Nd3Ru4Os2P6 in I4/mmm | r2SCAN | volume: 16.9 Å³ per atom
La2In in P63/mmc | r2SCAN | volume: 33.1 Å³ per atom
Li5BiI2 in P63/mmc, no. 194 | r2SCAN+rVV10 | volume: 26.8 Å³ per atom
MgBe2N2 in Fddd, no. 70 | PBE | volume: 8.0 Å³ per atom [measured: MgBe2N2 (P-3m1): volume = 7.70 Å³/atom (diffraction)]
Os2NbIn in Fm-3m, no. 225 | r2SCAN | volume: 16.2 Å³ per atom
VMnB4 in P-6m2, no. 187 | r2SCAN | volume: 8.2 Å³ per atom
NaCuSe in P4/nmm | r2SCAN | volume: 18.7 Å³ per atom [measured: volume = 19.11 Å³/atom (diffraction)]
Rb3Cu8S6 in C2/m | r2SCAN | volume: 19.2 Å³ per atom [measured: volume = 19.62 Å³/atom (diffraction)]